Simulation summary

With r²SCAN+D3(BJ), we obtain for K₂Ti₄O₉ (C2/m, monoclinic) (under an applied pressure of 12 GPa) a volume of 12 Å³/atom. With PET-OMat-S (machine-learned potential), we obtain for TaRu₈ (I4/mmm, tetragonal) (uniaxial strain ∥ [001]: +0.5%) a volume of 14 Å³/atom. Calculations on Rb₃TaSeTe₃ (R3m, rhombohedral) with optB88-vdW yield a volume of 41 Å³/atom. With DFT-r2SCAN, we obtain for Lu₂Co₃NiSi₄ (C222, orthorhombic) a volume of 14 Å³/atom. Calculations on W2CoPd2Si4 (P3m1) with DFT-r2SCAN yield a volume of 15 Å³/atom. Calculations on MgIn₂SnAs₄ (Aem2, orthorhombic) with DFT-HSE06 yield a volume of 28 Å³/atom. Calculations on γ-Cu₃Sn (under an applied pressure of 12 GPa) with MACE-MPA-0 (machine-learned potential) yield a volume of 13 Å³/atom. Experiment gives Cu3Sn (Cmcm) at ambient pressure a volume of 14.29 Å³/atom (293 K, diffraction). With PET-OMAD-S (machine-learned potential), we obtain for Ca₄Cu₈SiGeAs₆ (I4̄2m, tetragonal) a volume of 17 Å³/atom. Calculations on Co₇Al (Fm3̄m, cubic) (+1.6% biaxial strain parallel to (001)) with DFT-r2SCAN yield a volume of 11 Å³/atom. Calculations on HfTiZr₄Ga₄ (P4/m, tetragonal) with DFT-PBEsol yield a volume of 19 Å³/atom. Calculations on TaV2 (Cmmm) with DFT-PBEsol yield a volume of 15 Å³/atom. When TaV2 (Fd-3m) is measured, the volume is 15.29 Å³/atom (diffraction). With DFT-r2SCAN, we obtain for UPdAs₂ (P4/nmm, tetragonal) (remark: doubtful) a volume of 19 Å³/atom. With DFT-PBEsol, we obtain for Ru7Al (Fm-3m) a volume of 13 Å³/atom. Calculations on Ag₄PtCu₃ (C2/m, monoclinic) with EAM (force field) yield a volume of 15 Å³/atom. With DFT-r2SCAN, we obtain for Ta3Ru4Ti (I4/mmm) a volume of 15 Å³/atom. Calculations on CoPt3Ni2V3 (Imm2) with DFT-r2SCAN yield a volume of 14 Å³/atom. Calculations on BaCuTiH₆ (F4̄3m, cubic) (uniaxial strain ∥ [111]: -0.5%) with DFT-PBEsol yield a volume of 12 Å³/atom. With DFT-r2SCAN, we obtain for rhombohedral BiAlO₃ (R3c, rhombohedral) (uniaxial strain ∥ [112̄0]: +2.4%) a volume of 11 Å³/atom. Calculations on TaNi (Pm3̄m, cubic) with EAM (force field) yield a volume of 14 Å³/atom. With DFT-PBEsol, we obtain for Nb₃Mn₂Ag (P4/mmm, tetragonal) a volume of 15 Å³/atom. With DFT-PBEsol, we obtain for cubic CsPbCl₃ (+1% biaxial strain parallel to (001)) a volume of 36 Å³/atom. Experiment gives unstrained CsPbCl3 (Pm-3m) a volume of 35.22 Å³/atom (diffraction). Calculations on Cd₂Hg₂ZnSe₅ (I4̄m2, tetragonal) (uniaxial strain ∥ [001]: +2%) with DFT-PBEsol yield a volume of 27 Å³/atom. With rev-vdW-DF2, we obtain for TaPt₂S₃Se₃ (Cm, monoclinic) (+1.2% biaxial strain parallel to (100)) a volume of 21 Å³/atom. Calculations on C14H8O2 (P21/c) with r²SCAN+D3(BJ) yield a volume of 9 Å³/atom. When it is measured, the volume is 9.81 Å³/atom (197 K, diffraction).